Computed values

## CdHgZn3S3Te2 [No. 8]
PET-OMat-S (machine-learned potential) results
formation energy per atom: -0.51 eV/atom

## HfPdAgGa [No. 216]
MS-PBEl results
average volume per atom: 16.6 Å^3/atom

## ZnO [P63mc], -0.5% biaxial strain in the (11-20) plane
HSE06 hybrid DFT results
theoretical lowest direct bandgap: 2.406 eV
strain-induced change in total energy: 0.375 meV atom⁻¹
mean in-plane stress σ∥ (positive = tensile): -0.997 GPa
expt.: unstrained ZnO (wurtzite, P63mc): band gap 3.37 eV (bulk)

## VCuPd2 [No. 119]
r2SCAN meta-GGA results
net spin moment: 0.41 μB/atom

## KHg2InSe4 [No. 23]
PET-OMat-S+D3(BJ) (machine-learned potential) results
bulk modulus: 21 GPa

## NiAs-type SnCu [No. 194], biaxially strained by +1% in the (0001) plane
HSE06 hybrid DFT results
remark: without LO-TO splitting
ω_max(Γ): 227 1/cm

## Ir2Rh [Immm]
r2SCAN meta-GGA results
electronic density of states near the Fermi level (within about 0.2 eV): 0.935 states/eV per atom
mean Fermi velocity ⟨vF⟩: 5.717 10⁵ m/s
intraband plasma frequency ωp (isotropic average): 8.709 eV
directionally averaged resistivity–mean free path product: 4.590 10⁻¹⁶ Ω m²

## GaAl3N2Bi2 [No. 35]
DFT (PBEsol) results
minimum optical phonon frequency ω_min at the Γ point (imaginary modes negative): -94.13 1/cm

## Mg3ZnSi2O8 [No. 166], lattice parameters set to Mg3ZnGe2O8 values
HSE06+BSE results
n(589 nm) with excitonic effects: 1.803

## rock-salt CdS [Fm-3m]
r²SCAN+D4 results
average volume per atom: 20.0 Å^3/atom
expt.: CdS (F-43m): volume 24.81 Å³/atom (diffraction)

## Cs2CdGeS4 [No. 82]
r2SCAN meta-GGA results
static dielectric constant: 9.5

## Zn2CdHgS3Se [Amm2]
DFT (PBEsol) results
directionally averaged hole effective mass (harmonic mean): 0.202 mₑ
Hill shear modulus: 22.93 GPa
Young's modulus (Voigt–Reuss–Hill average): 61.63 GPa
maximum zone-centre vibrational frequency of the computational cell: 299.8 1/cm
E_mix (ref. Cd3HgS3Se and Zn3HgS3Se, both Amm2): 8.787 meV atom⁻¹
Poisson's ratio (Voigt–Reuss–Hill average): 0.344

## HgPbF6 [R-3]
MACE-MPA-0+D3(BJ) (machine-learned potential) results
average volume per atom: 16.5 Å^3/atom

## elpasolite Cs2KAlF6
HSE06 hybrid DFT results
theoretical band gap: 9.15 eV

## Fe2P-type Pd2Ge, under biaxial strain of -3% in the (0001) plane, other dimensions fixed
PET-OMat-S (machine-learned potential) results
remark: without LO-TO splitting
ω_max(Γ): 265 1/cm

## TiNiCo5 [No. 123]
DFT (PBEsol) results
net spin moment: 1.03 μB/atom